DFT results

trigonal GeSc4Te7 (P-3m1, No. 164) was studied in r²SCAN+rVV10, where its average volume per atom equals 29.5 Å³/atom.
κ-AlCFe3 (Pm-3m, No. 221) was studied in PBE, where its ΔHf equals -0.15 eV atom⁻¹.
tetragonal ordered PbHf0.5Ti0.5O3 (P4mm, No. 99) (+1.5% equibiaxial strain in (100)) was studied in PBE, where its ρ equals 8.625 g/cm3, its average nearest-neighbor distance equals 2.058 Å, its shortest O–neighbor distance in the first coordination shell equals 1.752 Å, its distance from oxygen to the furthest atom in its first coordination sphere equals 2.096 Å and its out-of-plane strain ε⊥ for the (100) orientation equals -0.874 %.
rock-salt mercuric telluride (Fm-3m, No. 225) (initial structure: P3121) was studied in PBEsol (remark: doubtful: the cell's symmetry or starting geometry may have kept it from a lower structure), where its a-axis lattice constant equals 6.011 Å, its ρ equals 10.04 g/cm3, its average nearest-neighbor distance equals 3.005 Å and its minimum pair distance r_min around Hg sites equals 3.005 Å. As measured, HgTe (F-43m) has a density of 8.079 g/cm³ (single crystal, 290 K).
rhombohedral La2MgO6W (R-3, No. 148) (+2.4% equibiaxial strain in (11-20)) was studied in r2SCAN, where its strain energy equals 11.46 meV atom⁻¹ and its half-trace of the in-plane stress tensor (compression negative) equals 5.825 GPa.
Within SevenNet-0 (machine-learned potential), In2GaAlS6 (P-6m2) is found to have a ΔHf of -0.62 eV atom⁻¹.
monoclinic Al5GaP6 (Cm, No. 8) (under uniaxial strain of -0.8% in the [010] direction) was studied in HSE06@PBE, where its computed bandgap equals 2.25 eV.
ZrSiO4 (P4/nbm) was studied in PBEsol (remark: without LO-TO splitting), where its maximum zone-center phonon frequency (no LO-TO splitting) equals 892 cm⁻¹. As measured, ZrSiO4 (zircon, tetragonal, I41/amd) has a highest zone-centre phonon of 1008 cm⁻¹ (Raman spectroscopy).